* Sc2O3 (C2/m): PBE volume 13.3 Å³ per atom [experiment: Sc2O3 (Ia-3): volume 11.89 Å³/atom (296 K, diffraction)]
* Ti7PdSi8 (Pm): PBEsol density of states within about 0.4 eV of the Fermi level 0.572 states/eV per atom
* CdZn4Se5 (I-4m2), -2.4% biaxial strain in the (001) plane: PET-MAD-S 1.6 (machine-learned potential) volume 23.3 Å³ per atom
* HfSSe (P3m1): HSE06 computed band gap 1.42 eV
* TaNbS4 (P-6m2), +0.8% biaxial strain in the (0001) plane: rVV10 density of states within about 0.2 eV of the Fermi level 0.883 states/eV per atom, energy relative to the unstrained cell 1.893 meV/atom, mean in-plane stress, positive in tension 1.780 GPa
* CaBGeO (P4/nmm): PBEsol volume 13.9 Å³ per atom
* Ti3NbO8 (Immm): r2SCAN computed band gap 0.00 eV
* AlS, 2D form, on the lattice of GaS: r2SCAN ionization potential 6.28 eV
* TaNb2C3 (P-6m2), +1.2% biaxial strain in the (0001) plane: PBEsol lattice constant a 3.730 Å, lattice constant c 13.13 Å, density 8.459 g/cm³, mean distance to the nearest neighbour 2.153 Å, shortest distance from Nb to its first shell of neighbours 2.153 Å, longest distance from Nb to its first shell of neighbours 2.195 Å
* MgAl (P2/m), +0.5% uniaxial strain along [001]: LDA volume 18.9 Å³ per atom
* HgZnSTe (Pmm2), +0.8% biaxial strain in the (001) plane: PET-OMat-S+D3(BJ) (machine-learned potential) lowest optical phonon at the zone centre (negative if imaginary) 29.64 cm⁻¹
* 6H-ZnS, started as P63mc (form 2): PBE bulk modulus 71 GPa [experiment: ZnS (sphalerite, F-43m): bulk modulus 77.1 GPa (298 K, adiabatic, from single-crystal constants)]
* PbCdSe2 (R-3m): PBEsol shear modulus (Hill average) 24.78 GPa, Young's modulus (Hill average) 65.67 GPa, elastic constant C11 94.17 GPa, elastic constant C12 45.87 GPa, elastic constant C13 49.08 GPa
* GdCo3B2 (P6/mmm), -1.5% uniaxial strain along [0001]: PBEsol volume 10.5 Å³ per atom [experiment: unstrained GdCo3B2 (P6/mmm): volume 11.29 Å³/atom (diffraction)]
* SiGe (P3m1): PET-OMat-S (machine-learned potential) bulk modulus 72 GPa
* Zn6SeS2Te3 (P31m): HSEsol computed band gap 1.25 eV
* Y4As2Se3 (P-6m2): MACE-MPA-0+D3(BJ) (machine-learned potential) energy of formation -1.39 eV per atom
* InCuO (Aem2), -2% uniaxial strain along [100]: PBE longest distance from In to its first shell of neighbours 2.577 Å, mean transverse strain 0.996 %
* Gd2NiAlO6 (P4/mmm), at 4.5 GPa: PBE lattice constant a 3.738 Å, lattice constant c 7.403 Å, density 7.966 g/cm³, mean distance to the nearest neighbour 2.010 Å, mean distance from the Gd site to its 12 nearest neighbours 2.635 Å
* BaTiS3 (R3m): MACE-MPA-0 (machine-learned potential) elastic Debye temperature 252.3 K
* β-SiBr4, +0.75% uniaxial strain along [001]: r2SCAN+D3(BJ) computed band gap 4.66 eV
* B2PSb (P3m1): PET-OMAD-S (machine-learned potential) energy of formation 0.12 eV per atom
* SnSiO4 (Cmmm): PBEsol (remark: without LO-TO splitting) top optical phonon 826 cm⁻¹
* Nb7V (P2/m): PBEsol shortest distance from Nb to its first shell of neighbours 2.723 Å, longest distance from Nb to its first shell of neighbours 3.300 Å
* CdZnS2 (P3m1), -2.4% biaxial strain in the (10-10) plane: Stillinger-Weber (force field) energy relative to the unstrained cell 12.56 meV/atom, mean in-plane stress, positive in tension -3.873 GPa
* rhodochrosite (MnCO3) (R-3c): r2SCAN computed smallest direct gap 3.493 eV
* YCl (R-3m): LDA density of states within about 0.2 eV of the Fermi level 1.767 states/eV per atom, mean Fermi velocity 0.895 10⁵ m/s
* cubic PbTiO3 (Pm-3m), at 6 GPa: PW91 volume 12.1 Å³ per atom [experiment: PbTiO3 (P4mm) at ambient pressure: volume 12.68 Å³/atom (298 K, diffraction)]
* In3P2As (I-4m2), +1.6% biaxial strain in the (100) plane, other dimensions held: r2SCAN hole mass (harmonic mean over directions) 0.092 m_e, energy relative to the unstrained cell 6.348 meV/atom, mean in-plane stress, positive in tension 2.302 GPa
* In3Ga4P7 (R3m), -4.5% biaxial strain in the (0001) plane: PBE computed smallest direct gap 0.684 eV
* Zn2STe (P3m1), at 1.5 GPa: PBE+D3(BJ) computed band gap 0.27 eV [experiment: ZnS0.5Te0.5 (alloy) at ambient pressure: band gap 2.36 eV]
* Ge2N2O (Cmc21), +0.5% biaxial strain in the (001) plane: PBEsol longest distance from O to its first shell of neighbours 1.770 Å, strain normal to the (001) plane -0.093 %